DFT results

## alpha-CsCl
PBE results
static dielectric constant ε$_0$: 10.3
experiment: static permittivity = 7.2 (table mostly at 300 K)

## Mg$_3$ZnO$_4$ (Cmmm, #65), -1.2% equibiaxial strain in (001)
PBEsol results
lattice parameter a: 5.899 angstrom
lattice parameter b: 8.349 angstrom
lattice constant c: 3.012 angstrom
ρ: 4.528 g/cm^3
average nearest-neighbor distance: 2.081 angstrom
shortest center-to-vertex distance in the Mg coordination polyhedron: 2.065 angstrom

## FeF$_2$ (P4$_2$/mnm, #136)
HSE06 results
remark: doubtful: the step to a band edge, which was taken from another method's bands, may not hold here
calculated smallest direct gap: 3.959 eV

## Ag2LiScCl6 (Fm-3m)
PBE results
heat of formation: -1.21 eV per atom

## CaGa$_5$ (P$\bar{6}$m2, #187)
LDA results
average volume per atom: 19.8 Å^3/atom

## Ge$_2$As$_2$Te$_5$ (P$\bar{3}$m1, #164), -0.8% equibiaxial strain in (0001)
rev-vdW-DF2 results
lattice parameter a: 4.116 angstrom
lattice constant c: 16.82 angstrom
ρ: 6.281 g/cm^3
average nearest-neighbor distance: 2.905 angstrom
shortest center-to-vertex distance in the As coordination polyhedron: 2.847 angstrom
largest As–ligand distance in the first coordination shell: 3.021 angstrom
experiment: unstrained Ge2As2Te5 (trigonal, P-3m1): a = 4.084, c = 17.01 Å, density = 6.3 g/cm³ (X-ray density)

## ScBN$_2$ (P$\bar{6}$m2, #187), cell parameters taken from AlBN$_2$
LDA results
D(E) averaged from about 0.2 eV below to about 0.2 eV above E$_F$: 0.435 states/eV per atom
mean Fermi velocity ⟨v$_F$⟩: 2.738 10⁵ m/s

## NaCl-type ScS
PBE results
average volume per atom: 17.8 Å^3/atom
experiment: volume = 17.23 Å³/atom (diffraction)

## vacancy-ordered double perovskite Rb$_2$SnBr$_6$, -0.5% equibiaxial strain in (110)
PBE results
remark: doubtful
ε$_∞$ (isotropic average): 3.288
direction-averaged n(0): 1.813

## Fe2CoNi (Imm2)
PBE results
magnetic moment per atom: 1.81 μB/atom

## BaSrTi2O6 (P4/mmm), +3% shear strain between [110] and [001]
r2SCAN results
remark: doubtful
m$_h$* (harmonic average over directions): 1.215 mₑ

## LaBiGa$_2$O$_6$ (R3, #146)
PBE results
average volume per atom: 12.4 Å^3/atom

## WMoS$_3$Te (P3m1, #156), sheared by +2.25% between the [1$\bar{1}$00] and [0001] axes
PBE0@PBE results
calculated energy gap: 1.56 eV

## GaAlN$_2$ (C2/m, #12)
r2SCAN results
minimum Ga–neighbor distance d$_{min}$: 1.919 angstrom

## InFe2GaO6 (P-3m1), +0.75% biaxial strain in the (10-10) plane
MACE-MPA-0 (machine-learned potential) results
average volume per atom: 11.8 Å^3/atom

## HfSi$_5$C$_6$ (P3m1, #156)
HSE06 results
calculated energy gap: 1.75 eV